{"formula": "monoclinic As1 Cu1 K1 Na1", "sg": "P21/m, monoclinic", "case": "Cd substitutional on Cu (Cd_Cu), site fraction 1/8", "xc": "r²SCAN+SOC", "calculated widest gap near the Fermi level [eV]": 0.820, "calculated gap between filled and empty levels [eV]": 0.000}
{"formula": "monoclinic I1 Na1 O6 Pb2", "sg": "P21/c, monoclinic", "xc": "hybrid DFT (HSE06)", "calculated widest gap near the Fermi level [eV]": 4.436, "calculated gap between filled and empty levels [eV]": 4.436}
{"formula": "tetragonal ordered In0.5Al0.5P", "sg": "P-4m2, tetragonal", "case": "Pb substitutional on In (Pb_In), 12.5% Pb doping", "experiment": "In0.5Al0.5P (zincblende random alloy, F-43m): smallest direct gap = 2.6 eV (film, low-temperature optical absorption)", "xc": "DFT (PBEsol)", "remark": "doubtful: the moment doesn't fit the electron count, so bands are partly filled on this k-mesh", "calculated widest gap near the Fermi level [eV]": 0.671, "calculated gap between filled and empty levels [eV]": 0.000}
{"formula": "Sb2SSeTe", "case": "sheet", "xc": "hybrid DFT (HSE06)", "calculated widest gap near the Fermi level [eV]": 0.856, "calculated gap between filled and empty levels [eV]": 0.856}